{"formula": "P2Te5", "sg": "No. 12", "xc": "HSE06+D3(BJ)", "volume [Å³ per atom]": 27}
{"formula": "ordered Hg0.25Mg0.75Te0.25Se0.75", "sg": "No. 160", "xc": "PBEsol", "volume [Å³ per atom]": 28}
{"formula": "ordered AuAlSe1.5Te0.5", "sg": "No. 5", "case": "at 6 GPa", "xc": "r²SCAN+D3(BJ)", "volume [Å³ per atom]": 22}
{"formula": "Hf2ZnN", "sg": "No. 166", "case": "-1.2% biaxial strain in the (0001) plane", "xc": "r²SCAN+D3(BJ)-ATM", "volume [Å³ per atom]": 15}
{"formula": "CaLa2VO6", "sg": "No. 148", "xc": "PBEsol", "volume [Å³ per atom]": 13}
{"formula": "Nb4WMo3", "sg": "P4/mmm", "xc": "AM05", "volume [Å³ per atom]": 16}
{"formula": "Cs2WBr6", "sg": "Fm-3m", "xc": "r2SCAN", "remark": "doubtful: a missing or small moment may come from starting with too little spin, or none", "volume [Å³ per atom]": 35, "observed": "volume 34.34 Å³/atom (diffraction)"}
{"formula": "Cd2SnS3", "sg": "No. 71", "xc": "rev-vdW-DF2", "volume [Å³ per atom]": 22}
{"formula": "ZrMoZn4", "sg": "No. 216", "case": "+1% biaxial strain in the (111) plane", "xc": "LDA", "volume [Å³ per atom]": 14}
{"formula": "KBaAs", "sg": "F-43m", "xc": "r2SCAN", "volume [Å³ per atom]": 40}
{"formula": "Rh6CuNiAl4", "sg": "No. 139", "case": "-2.25% biaxial strain in the (100) plane", "xc": "PET-OMat-S (machine-learned potential)", "volume [Å³ per atom]": 13}
{"formula": "AlBP2", "sg": "P3m1", "case": "+0.5% uniaxial strain along [1-100]", "xc": "MS1", "volume [Å³ per atom]": 16}
{"formula": "Na2AsPS4", "sg": "No. 1", "case": "-1% uniaxial strain along [001]", "xc": "r2SCAN", "volume [Å³ per atom]": 23}
{"formula": "ordered Ge0.125Si0.875", "sg": "No. 160", "xc": "PET-MAD-S 1.6 (machine-learned potential)", "volume [Å³ per atom]": 20}
{"formula": "BaInSnH", "sg": "No. 156", "xc": "HSE06", "volume [Å³ per atom]": 27}
{"formula": "Zn3Se2Te", "sg": "No. 156", "xc": "PBEsol", "volume [Å³ per atom]": 24}
{"formula": "magnesium dibromide (MgBr2)", "sg": "No. 166", "xc": "PBEsol+D3(BJ)", "volume [Å³ per atom]": 25}
{"formula": "Zr3Sn", "sg": "Pm-3m", "xc": "optB88-vdW", "volume [Å³ per atom]": 22, "observed": "Zr3Sn (Pm-3n): volume 22.31 Å³/atom (diffraction)"}
{"formula": "Mg2Ga2S2Se3", "sg": "No. 164", "xc": "r²SCAN+D3(BJ)", "volume [Å³ per atom]": 22}
{"formula": "ordered Sn0.375Si0.625", "sg": "No. 121", "xc": "HSE12", "volume [Å³ per atom]": 25}
{"formula": "AlPbO3", "sg": "P-31m", "xc": "r2SCAN", "volume [Å³ per atom]": 15}
{"formula": "Ba2LaTaO6", "sg": "R-3", "xc": "vdW-DF", "volume [Å³ per atom]": 17}
{"formula": "MgTi5", "sg": "No. 187", "case": "at 10 GPa", "xc": "HSE06", "volume [Å³ per atom]": 16}
{"formula": "Cd4Co", "sg": "No. 87", "case": "+2.25% biaxial strain in the (001) plane", "xc": "HSE06", "volume [Å³ per atom]": 19}
{"formula": "vanadium aluminium carbide MAX phase", "case": "-1% biaxial strain in the (11-20) plane", "xc": "PBEsol", "volume [Å³ per atom]": 12}
{"formula": "HfIr", "sg": "No. 123", "xc": "HSEsol", "volume [Å³ per atom]": 17}
{"formula": "NiPdSi4", "sg": "P4/mmm", "xc": "OFR2", "volume [Å³ per atom]": 14}
{"formula": "Pb3Sn2S3Se2", "sg": "No. 160", "case": "at 1 GPa", "xc": "r2SCAN", "volume [Å³ per atom]": 26}
{"formula": "LaCu4In", "sg": "No. 216", "case": "+1% biaxial strain in the (001) plane", "xc": "PBEsol", "volume [Å³ per atom]": 16}
{"formula": "Li3Zn", "sg": "I4/mmm", "xc": "HSE06", "volume [Å³ per atom]": 17}
{"formula": "ordered BeZnTe0.5S1.5", "sg": "No. 8", "xc": "r2SCAN", "volume [Å³ per atom]": 19}
{"formula": "TiIrCuAl", "sg": "F-43m", "xc": "PBEsol", "volume [Å³ per atom]": 14}